Computed values

| Crystal | Symmetry | experiment | Method | Volume [Å^3/atom] |
|---|---|---|---|---|
| CaZn₂Al₂ | P4/mmm, #123 | - | DFT (LDA) | 18 |
| alpha-CuInSe₂ | - | volume = 24.24 Å³/atom (diffraction) | PET-OMat-S (machine-learned potential) | 25 |
| Hf₂CrRh | P4/mmm, #123 | - | DFT (r2SCAN) | 17 |
| Mg₃YCu₄ | P4/mmm, #123 | - | PET-OMAD-S (machine-learned potential) | 17 |
| Ga2PAs | P21/m | - | DFT (LDA) | 21 |
| Ag₄SSe | P4mm, #99 | - | r2SCAN+D3(BJ) | 22 |
| Ta₂Zr₅ | I4/mmm, #139 | - | r2SCAN-L | 22 |
| AuIn₂ | Fm3̄m, #225 | volume = 22.91 Å³/atom (diffraction) | SevenNet-0 (machine-learned potential) | 25 |